Calculated properties

1. CrMoF₆ [Fm3̄m, #225]: r²SCAN total magnetic moment per atom 0.00 Bohr magnetons per atom
2. Cs₂SrCaBi₂ [Pmc2₁, #26]: r²SCAN with spin-orbit coupling spin splitting at the top of the valence band with the r2SCAN meta-GGA 97 meV, αR (VBM, r2SCAN) 1.05 eV Å, fraction of the valence-band-edge spin texture along a single axis (r2SCAN) 100 %, r2SCAN overall share of valence-band-edge spins along a single axis 100 %, CB-edge spin splitting Δc from r2SCAN 0.000 meV
3. Ba₂Cr₃CoAs₄ [C2/m, #12]: r²SCAN maximum local magnetic moment 3.30 μ_B, magnetization 0.46 T, unsigned degree of spin polarisation at EF 100 %
4. NaLi₂AlF₆ [Pna2₁, #33]: r²SCAN total magnetic moment per atom 0.00 Bohr magnetons per atom
5. Li₂(N₃)Cl [P2₁/m, #11]: GGA-PBE total magnetic moment per atom 0.00 Bohr magnetons per atom
6. PF₃·H₂O [P2₁, #4]: r²SCAN+rVV10 theoretical E_gap 5.55 eV
7. ClO₂ [Pbca, #61]: r²SCAN+D4 V/N 15.7 Å³/atom
8. NaFeAlH6 [F-43m]: GGA-PBE volumetric mass density 2.41 g/cm³, formation energy with respect to competing phases 181 meV per atom, cohesion energy 2.50 eV per atom, electronic DOS g(EF) 0.21 per eV per atom
9. SiI₃ [R3̄, #148]: r²SCAN+D4 volumetric mass density 4.00 g/cm³, formation energy with respect to competing phases -18 meV per atom
10. NaLiBa2F6 [Fm-3m]: r²SCAN0 V/N 13.4 Å³/atom
11. ThMnNiGe₂ [I4̄m2, #119]: r²SCAN volumetric mass density 9.18 g/cm³, cohesion energy 4.94 eV per atom, electronic DOS g(EF) 0.441 per eV per atom
12. NaCdAs [P6₃/mmc, #194]: r²SCAN+rVV10 V/N 23.4 Å³/atom [experimental value: NaCdAs (Pnma): volume = 22.71 Å³/atom (diffraction)]
13. Li2MgPt3O8 [R-3m]: HSE theoretical E_gap 3.21 eV
14. Bi₂₅O₂₄Cl₂₇ [Cmmm, #65], without spin polarization: r²SCAN+rVV10 volumetric mass density 7.15 g/cm³, cohesion energy 3.67 eV per atom
15. Li₄CuAlS₄ [P2₁/m, #11]: GGA-PBE theoretical direct band gap 2.51 eV
16. LiLu₂TaO₆ [R3, #146]: r²SCANh V/N 12.5 Å³/atom
17. Ca₂IrH₅ [P4/nmm, #129]: r²SCAN Bader charge on H -0.44 e
18. Zr₆RhSn₂ [P6̄2m, #189]: r²SCAN volumetric mass density 7.47 g/cm³, formation energy with respect to competing phases -5 meV per atom, cohesion energy 5.70 eV per atom, electronic DOS g(EF) 0.93 per eV per atom
19. KTlAl₂O₄ [P222₁, #17]: r²SCAN total magnetic moment per atom 0.00 Bohr magnetons per atom
20. HfFe [Pm3̄m, #221]: r²SCAN V/N 15.4 Å³/atom
21. BaPa2TiN5 [Immm]: HSE theoretical E_gap 0.00 eV
22. CaIr₃Ge₂ [P6/mmm, #191]: r²SCAN volumetric mass density 12.24 g/cm³, cohesion energy 5.76 eV per atom, electronic DOS g(EF) 0.403 per eV per atom
23. Be₂MoI₂Cl₅ [Pc, #7]: r²SCAN+U V/N 30.3 Å³/atom
24. B4P2O11 [C2]: DD-r²SCANH theoretical E_gap 11.72 eV